DFT results

BeZn3Hg2S5Se [Cm]
functional: HSE06 hybrid DFT
mean distance between the beryllium site and the 4 closest atoms: 2.230 angstrom

Ca2IrH5 [I4mm], lattice fixed to that of Sr2IrH5
functional: N12-SX
computed band gap Eg: 1.6 eV

YScInN3 [P3m1]
functional: DFT (PBEsol)
εs: 46

BaMg2ZnGa [I4mm]
functional: r2SCAN+D3(BJ)-ATM
volume: 25 Å^3/atom

Mg3Cd2ZnTe6 [P-4m2]
functional: r2SCAN meta-GGA
conduction-band effective mass: 0.16 m0

InCu [P63/mmc], at p = 5 GPa
functional: r2SCAN meta-GGA
volume: 18 Å^3/atom

BeZnSe2 [Pmc21]
functional: DFT (PBEsol)
remark: without LO-TO splitting
highest phonon wavenumber at q = 0 (without LO–TO splitting): 525 cm^-1

TaMoSi2C4 [P3m1], at 4 GPa
functional: HSE06 hybrid DFT
wavenumber of the lowest-lying optical phonon at the Brillouin zone centre (negative if imaginary): 67.68 cm^-1

La6InAgZn4 [I4/mmm]
functional: MACE-MPA-0 (machine-learned potential)
wavenumber of the lowest-lying optical phonon at the Brillouin zone centre (negative if imaginary): 26.88 cm^-1

KGaTe2 [I4/mcm]
functional: PET-MAD-S 1.6 (machine-learned potential)
volume: 32 Å^3/atom

Ti2HgCl4 [C2/m], at p = 1.5 GPa
functional: DFT-LDA
computed min. direct gap: 0.242 eV

Bi4O7 [P-1], (001)-plane biaxial strain: +2%
functional: r2SCAN meta-GGA
computed min. direct gap: 1.735 eV
expt.: unstrained Bi4O7 (P-1): band gap 1.82 eV (powder, UV-vis diffuse reflectance)

Ca3Al2As4 [C2/c], (010)-plane biaxial strain: +1.2%
functional: HSE06 hybrid DFT
cell length a: 13.16 angstrom
lattice parameter b: 10.07 angstrom
unit-cell edge length c: 6.716 angstrom
mass density: 3.537 g cm⁻³
average nearest-neighbor distance: 2.622 angstrom
smallest first-neighbour distance of calcium: 2.914 angstrom
expt.: unstrained Ca3Al2As4 (C2/c): density 3.71 g/cm³ (X-ray density, X-ray diffraction)

Rb3LuBr4Cl2 [P-1]
functional: r2SCAN meta-GGA
enthalpy of formation: -2.3 eV/atom

VMnIrNi [Pmmm], uniaxial strain ε = -1% along [100]
functional: r2SCAN meta-GGA
remark: doubtful
net spin moment: 0.6 Bohr magnetons per atom

WCo5 [P-62m]
functional: DFT-LDA
computed band gap Eg: 0.0 eV

ZrNiCuSi2 [I-4m2]
functional: SevenNet-l3i5 (machine-learned potential)
volume: 14 Å^3/atom

Al2GaP3 [R3]
functional: r2SCAN meta-GGA
enthalpy of formation: -0.7 eV/atom

BaSrF2 [R-3m], (0001)-plane biaxial strain: -1.5%
functional: r2SCAN meta-GGA
density of states within about 0.2 eV of the Fermi energy: 0.259 states/eV per atom
average Fermi velocity: 2.671 10⁵ m/s
strain energy: 2.976 meV per atom
⟨σ∥⟩ (tension positive): -1.133 GPa

InAl4PSb4 [R3m]
functional: r2SCAN meta-GGA
enthalpy of formation: -0.3 eV/atom

L10 iron platinum, uniaxial strain ε = +3% along [100]
functional: PBEsol+DMFT
largest persistent d-electron local moment in the paramagnet: 2.722 μB
largest equal-time local magnetic moment of any d shell: 2.907 μB

Rb2KTlBr4 [P2/m]
functional: RS-DDH
computed band gap Eg: 6.0 eV

Ba2AgSb [Fm-3m]
functional: r2SCAN meta-GGA
remark: without LO-TO splitting
highest phonon wavenumber at q = 0 (without LO–TO splitting): 92 cm^-1

stannite Cu2HgSiTe4, uniaxial strain ε = -0.8% along [100]
functional: PBEsol+D3
remark: doubtful: the gap is so narrow that the bands may be crossed or inverted
computed min. direct gap: 0.030 eV